r²SCAN predicts that AlCa2Ge3 (Pnma) has a formation energy from the elements of -0.57 eV/atom.
anisotropic Eliashberg theory in r²SCAN gives GaNi2Mg3 (Fd-3m) a superconducting transition temperature from anisotropic Eliashberg theory in r2SCAN, including any correction for spin-orbit coupling of 0.0 K.
r²SCAN gives Ga3ZnPu2 (P6_3/mmc) a bulk elastic modulus of 80 GPa.
Experiment gives Co4YB (P6/mmm) a saturation moment per atom of 0.45 μB (4.2 K, magnetization isotherms up to 9 T). r²SCAN predicts that Co4YB (P6/mmm) (remark: the magnetic order is undecided) has a magnetic moment of 0.80 Bohr magnetons per atom.
r²SCAN+rVV10 gives GeNbTe6 (Pm) a ratio of the two largest principal plasma energies (smaller/larger) of 1, a solar absorption efficiency of a flat surface of 47 %, a light transmittance τ_v of a layer of thickness 200 nm under daylight illumination of 0.00 %, a Q_LSP (−ε′/ε″) at 555 nm of 0.00, a reflectance at 555 nm of 47 % and a reflectance difference between polarizations at 555 nm of 13 points.
r²SCAN+rVV10 predicts that SrGaGeH (P3m1) has a G-modulus of 46 GPa and an elastic modulus (E) of 107 GPa.
r²SCAN predicts that Sr5Ga3 (I4/mcm) has a formation energy from the elements of -0.38 eV/atom.
r²SCAN, with independent particles gives WTaSe4 (P-6m2) a k (film, λ = 365 nm) of 1.43 and a Re(ñ) of the film at 365 nm of 3.10.
HSE06+D3 predicts that lead hafnate (R-3) has a magnetic moment of 0.00 Bohr magnetons per atom.
r²SCANh, of the electrons alone, at long wavelengths predicts that Nb2Ba2O7 (Cmcm) has a birefringence of 0.140 and a refractive index of 2.106.
r²SCAN gives BaPdAs (P-6m2) a mass density of 6.73 g/cm3, a ΔE vs. competing phases of -43 meV per atom, an E_coh of 4.07 eV/atom and a DOS at E_F of 0.48 per eV per atom.
AMSET without the carriers' screening of phonons (r²SCAN's bands fitted to HSE06's, with spin-orbit coupling) gives HgZnSeS (R3m) a relative contribution of polar optical phonons to electron scattering in the pure crystal at 900 K of 96 %, a ratio of the maximum n-type power factor along the best axis to the worst-axis power factor at the same carrier concentration (AMSET, 900 K) of 1.1, an n-type PF_max at 900 K (AMSET, best axis) of 4.5 μW/(cm K²), an AMSET n-type conductivity at 900 K for n = 10¹⁹ cm⁻³ of 123 S/cm and an AMSET carrier mobility at an n-type doping level of 10¹⁹ cm⁻³ and T = 900 K of 77 cm² V⁻¹ s⁻¹.
r²SCAN predicts that Co5MoTi6 (Immm) has a maximum local magnetic moment of 1.35 μB, a saturation magnetic polarisation J_s of 0.22 T, a Fermi-level spin polarization magnitude of 60 % and an energy change from FM to the most stable non-FM ordering of 47 meV per magnetic atom.
r²SCAN+rVV10 predicts that La3SnN (Pm-3m) has a G-modulus of 46 GPa and an elastic modulus (E) of 115 GPa.
HSE gives Ga4SrO7 (C2/c) a formation energy from the elements of -2.19 eV/atom.
r²SCAN predicts that Al5RhPa (P4/mmm) has a formation energy from the elements of -0.57 eV/atom.